| Crystal | Symmetry | Method | Result | expt. |
|---|---|---|---|---|
| C₁₀H₁₂IN₃O | P1̄ | r2SCAN+rVV10 | energy above hull 166 meV/atom; cohesive energy 4.76 eV/atom; density 1.91 g/cm³; formation energy with spin-orbit coupling -0.173 eV/atom | - |
| KTlGeO₄ | P2₁/m | r2SCAN shifted to the HSE06 gap | refractive index at 589 nm (nearly perpendicular to the ab plane) 1.87; refractive index at 589 nm (along b) 1.95; refractive index at 589 nm (at 8° from a) 2.02 | - |
| lanthanum palladium copper germanide (La₂PdCuGe₂) | P6̄m2 | DFT-r2SCAN | reflectance (450 nm) 38 %; reflectance (550 nm) 33 %; reflectance (633 nm) 52 %; reflectance (650 nm) 55 % | - |
| copper gallium tungsten oxide (CuGaW₂O₈) | C2/c | DFT-HSE06 | computed least direct gap 1.91 eV; computed band gap with spin-orbit coupling 1.75 eV; computed least direct gap with spin-orbit coupling 1.87 eV | - |
| La₄RuRh₂ intermetallic | C2/m | DFT-r2SCAN | permittivity at 633 nm (ε1) 5.4; permittivity at 633 nm (ε2) 22 | - |
| C₄H₁₁GaN₂S₂ | P2₁/c | r2SCAN+rVV10 | volume 9.7 Å³ per atom | volume 9.99 Å³/atom (298 K, diffraction) |
| BaFe2(P2O7)2 | C2/c | r2SCAN+U | computed least direct gap slope with log volume -5.68 eV; log moment slope with log volume -0.01; hydrostatic bulk modulus 61.1 GPa | - |
| CaB9N | R-3m | DFT-r2SCAN | elastic constant (C11) 487 GPa; elastic constant (C12) 105 GPa; elastic constant (C13) 76.1 GPa; elastic constant (C33) 428 GPa; elastic constant (C44) 170 GPa; elastic constant (C14) -46.3 GPa | - |
| K₂Cu(CO₃)(PO₄) | P1̄ | DFT-r2SCAN | mean Bader charge (K) 0.89 e; mean Bader charge (Cu) 1.33 e; mean Bader charge (C) 2.37 e; mean Bader charge (P) 3.84 e; mean Bader charge (O) -1.33 e | - |
| calcium cobalt oxide (CaCoO₃) | P1̄ | r2SCAN+U | mean electron effective mass 22.00 electron masses | - |
| strontium platinum gallium oxide (Sr₃PtGa₁₀O₂₀) | C2/m | DFT-HSE06 | computed band gap 3.78 eV | - |
| Sc₆NiPd₅ intermetallic | Immm | DFT-r2SCAN | interband ε2 (3 eV) 5.2; interband ε2 (5 eV) 14 | - |
| lanthanum platinum germanide (La₂Pt₅Ge) | Cm | DFT-r2SCAN | reflectance (450 nm) 47 %; reflectance (550 nm) 50 %; reflectance (633 nm) 53 %; reflectance (650 nm) 53 % | - |
| strontium lead hafnium oxide (SrPbHf₂O₆) | Imm2 | DFT-r2SCAN | nearest neighbours (Hf–O) 2.08 Å; nearest neighbours (Sr–O) 2.50 Å; nearest neighbours (Pb–O) 2.59 Å | - |
| strontium silver neptunium bromide (SrAg₂NpBr₈) | P1̄ | r2SCAN+rVV10 | mean electron effective mass 16.00 electron masses | - |
| calcium iridium silicide (Ca₅Ir₁₉Si₁₂) | P6̄2m | DFT-r2SCAN | mean Bader basin volume (Ca) 12.0 Å³; mean Bader basin volume (Ir) 20.6 Å³; mean Bader basin volume (Si) 9.0 Å³ | - |